Simulation summary

crystal & symmetry & experiment & theory & E$_g$ (HSE06) [eV] \\
\hline
beta-BaZn2As2 & I4/mmm & band gap 0.23 eV (tetragonal ThCr2Si2-type (beta), ceramic, four-probe dc conductivity) & DFT-HSE06 & 0.28 \\
AgCuSb$_2$S$_4$ & Pmn2$_1$ & - & DFT-HSE06 & 1.70 \\
Cs2CaPbH6 & P4/mmm & - & DFT-HSE06 & 0.63 \\
CaLa2O3Te & C2/m & - & DFT-HSE06 & 2.92 \\
Bi$_2$NiFeO$_6$ & R3 & - & DFT-HSE06 & 1.49 \\
NiP$_4$ & I4$_1$/a & - & DFT-HSE06 & 0.44 \\